Calculated properties

AlB2-type B2Mg (space group P6/mmm), -3% uniaxial strain along [11-20] | HSE06 | average volume per atom: 9.3 Å^3/atom [experimental value: unstrained B2Mg (P6/mmm): volume 9.68 Å³/atom (diffraction)]
MoPt (space group Pmma), +2.4% shear strain between [010] and [001] | r²SCAN | lowest q = 0 optical phonon frequency ν_opt (minus sign if imaginary): 94.03 cm-1
BeHgS2 (space group P-4m2) | vdW-DF3-opt2 | calculated bandgap: 1.01 eV
Rh2TiZn (space group Pmmm) | r2SCAN-L | calculated bandgap: 0.00 eV